Calculated properties

Calculations on ordered spinel Mn3NiLi2O8 with r²SCAN+U yield a G-modulus of 75 GPa and an elastic modulus (E) of 190 GPa.

Calculations on Zn9CuO10 (space group P1) with r²SCAN+U+rVV10 yield an elastic modulus (E) of 106 GPa.

With r²SCAN+U, we obtain for VCrO3 (space group R-3) a G-modulus of 109 GPa and an elastic modulus (E) of 281 GPa.

With HSE06, we obtain for RhSc2O5 (space group C2/c) a computed minimum direct band gap of 1.76 eV and a crystal density of 4.92 g cm⁻³.

Calculations on Ru3Se5F2 (space group Pca2_1) with r²SCAN+rVV10 yield an E_f of -0.85 eV atom⁻¹.

Calculations on Pd4TiMg3SbTe3 (space group P-43m) (double counting: fixed, bands: pbesol, kelvin: 600) with PBEsol+DMFT at 600 K with a fixed double counting yield a relative DMFT spectral weight of the magnetic ions at the poorer gap edge (taken as 0 for no gap or a gap set by a wide band) of 0.00 %.

Calculations on bismuth iron oxide (space group Cc) with r2SCAN yield a computed band gap of 1.32 eV.

With r²SCAN+U, we obtain for vanadium(II) oxide (space group C2/m) a net magnetization of 0.00 μB/atom.

Calculations on Sr2YPSe6 (space group P21) with r2SCAN yield a computed band gap of 1.43 eV.

With r²SCAN+U, we obtain for CoBiBa2O5 (space group Pma2) an E_f of -2.07 eV atom⁻¹.

Calculations on Te2S3 (space group P3221) with r²SCAN+rVV10 yield an average volume per atom of 28.0 Å³/atom.

Calculations on an InMn2Th2(151) slab (space group Cmmm) with r2SCAN (remark: perhaps lowered by a distortion) yield a surface energy σ of 1.17 J m-2.

Calculations on CuP2 (space group P21/c) with r²SCAN+rVV10 yield a crystal density of 4.39 g cm⁻³, a ΔE vs. competing phases of -27 meV atom⁻¹ and a crystal binding energy relative to isolated atoms of 3.91 eV atom⁻¹. In the lab, CuP2 (P21/c) shows a density of 4.2 g/cm³.

Calculations on GaScO2 (space group P-1) with r2SCAN yield a crystal density of 4.73 g cm⁻³, a ΔE vs. competing phases of 95 meV atom⁻¹, a crystal binding energy relative to isolated atoms of 5.90 eV atom⁻¹ and a total DOS at the Fermi energy of 0.05 per eV per atom.

Calculations on GaV4O10 (space group C2/m) (double counting: following, bands: r2scan, kelvin: 600) with r²SCAN+DMFT at 600 K, paramagnetic yield a paramagnetic DMFT band gap of 0.0 eV, a DMFT mass enhancement 1/Z of 1.41, a Sommerfeld constant per formula unit calculated within DMFT of 16.4 mJ/(mol K²), a maximum persistent local moment μ_loc (one Cartesian component, paramagnetic DMFT) of 0.31 Bohr magnetons and a max. local √⟨m_z²⟩ (DMFT) of 1.50 Bohr magnetons.

With r2SCAN, we obtain for Al4Ni3YO12 (space group Im-3) an average volume per atom of 8.9 Å³/atom.

With r2SCAN, we obtain for TaBa2O5 (space group Pnma) an average volume per atom of 15.6 Å³/atom.

Calculations on TaSnAlO6 (space group P312) with r²SCAN+rVV10 yield an E_f of -2.74 eV atom⁻¹.

With r2SCAN, we obtain for SrV2H7 (space group C2/c) (remark: not an altermagnet) a current spin polarization P (maximized over direction) of 0.00 %, a maximum altermagnetic splitting ΔE_max of 0.00 eV and a mean altermagnetic spin-splitting energy ⟨ΔE⟩ of 0.000 eV.

Calculations on MnNb2H2 (space group P-3) (double counting: fixed, bands: r2scan, kelvin: 600) with r²SCAN+DMFT at 600 K with a fixed double counting, paramagnetic yield a paramagnetic DMFT band gap of 0.0 eV, a maximum persistent local moment μ_loc (one Cartesian component, paramagnetic DMFT) of 3.56 Bohr magnetons and a max. local √⟨m_z²⟩ (DMFT) of 3.76 Bohr magnetons.

Calculations on SnPd5Ni2 (space group P4/mmm) with r2SCAN yield an E_f of -0.20 eV atom⁻¹.

With r2SCAN, we obtain for Ge2NbO6 (space group Cmcm) a computed band gap of 0.68 eV.

Calculations on Mn6Nb2Ti4Ge (space group R-3m) (double counting: fixed, bands: r2scan, kelvin: 600) with r²SCAN+DMFT at 600 K with a fixed double counting yield a relative DMFT spectral weight of the magnetic ions at the poorer gap edge (taken as 0 for no gap or a gap set by a wide band) of 0.00 %.

Calculations on the (0001) surface of Li2Pd(OH)6 (space group P-3) with r²SCAN+rVV10 yield a surface energy σ of 0.38 J m-2.

Calculations on GeMo2N4 (space group Fdd2) with r2SCAN yield an average volume per atom of 10.8 Å³/atom.

Calculations on AgTi2 (space group P-3m1) with r2SCAN yield an E_f of 0.08 eV atom⁻¹. Experimentally, AgTi2 (I4/mmm) has a formation enthalpy of -6.901 kJ/mol (powder, direct synthesis calorimetry).

Calculations on RhSr3O5 (space group P2_1/m) with r2SCAN (remark: the magnetic order is undecided) yield a net magnetization of 0.11 μB/atom.

With r²SCAN linear response, we obtain for SrTcO3 (space group Pnma) (transition: Néel) a mean-field Néel temperature T_N from linear-response theory of 1064 K, a Curie-Weiss temperature from linear response of -942 K, a magnon bandwidth from linear-response theory of 218 meV and a magnon velocity from linear response of 77.8 km s⁻¹.

With PBEsol+DMFT at 600 K, paramagnetic, we obtain for CoMgSiO4 (space group Pnma) (double counting: following, bands: pbesol, kelvin: 600) a DMFT band gap in the paramagnetic phase of 4.0 eV, a maximum persistent local moment μ_loc (one Cartesian component, paramagnetic DMFT) of 2.90 Bohr magnetons and a max. local √⟨m_z²⟩ (DMFT) of 2.91 Bohr magnetons.

With r²SCAN+rVV10, we obtain for Mn2Y2Te5 (space group R-3m) a crystal density of 5.24 g cm⁻³, a ΔE vs. competing phases of 54 meV atom⁻¹ and a crystal binding energy relative to isolated atoms of 4.26 eV atom⁻¹.

With r²SCAN+rVV10, we obtain for lithium aluminium oxide (space group I-42d) a net magnetization of 0.00 μB/atom.

Calculations on a bismuth indate(130) slab (space group Cmc2_1) with r2SCAN yield an IP of 5.24 eV.